Compound  Space group  System  Method  Remark  Result  experimental value
Fe$_6$PtPdMn$_2$  P4mm  -  MACE-MPA-0 (machine-learned potential)  -  enthalpy of formation 0.0 eV atom⁻¹  -
Sr$_2$Co$_2$GeSi  P4mm  -  HSE06 hybrid DFT  -  computed E$_g$ 0.0 eV  -
ZrAl6  Fm-3m  -  GGA-PBEsol  -  enthalpy of formation -0.2 eV atom⁻¹  -
Fe$_2$In  P$\bar{3}$m1  lattice fixed to that of Fe$_2$Al  rMGGAC  -  magnetization M 1.7 μB/atom  -
Pt$_5$AgP  P4/mmm  -  AM05  -  volume per atom 15 Å³/atom  -
AgZn5  Cmmm  -2.4% biaxial strain in the (001) plane  GGA-PBEsol  -  volume per atom 14 Å³/atom  -
Ba$_3$CdO$_4$  Cmmm  -  HSE06 hybrid DFT  -  electron effective mass 0.35 m_0  -
Cu3Bi  I4/mmm  -  r2SCAN meta-GGA  -  average DOS within approximately ±0.2 eV of the Fermi level 0.325 states/eV per atom; mean carrier speed at the Fermi energy 9.011 10⁵ m/s; energy relative to the P63/mmc phase 111.2 meV atom⁻¹  -
Nb$_4$MoSi$_3$C$_8$  P3m1  biaxially strained by -1.6% in the (0001) plane  HSE06 hybrid DFT  -  computed E$_g$ 0.0 eV  -
B$_5$AlN$_4$P$_2$  R3  biaxially strained by +1% in the (0001) plane  TASK  doubtful  electron effective mass 0.68 m_0  -
C$_8$H$_4$Br$_2$O$_2$  C2/c  -  rVV10  -  volume per atom 13 Å³/atom  volume = 13.29 Å³/atom (200 K, diffraction)
Mo$_6$Co$_7$ μ phase  -  uniaxial strain ∥ [0001]: +1.6%  GGA-PBEsol  -  average DOS within approximately ±0.4 eV of the Fermi level 1.210 states/eV per atom; near-E$_F$ spin polarization -4.80 %; maximum site-projected spin moment 0.948 μB; strain energy E$_s$ 4.253 meV atom⁻¹; stress along the uniaxial loading direction (positive for tension) 7.018 GPa  -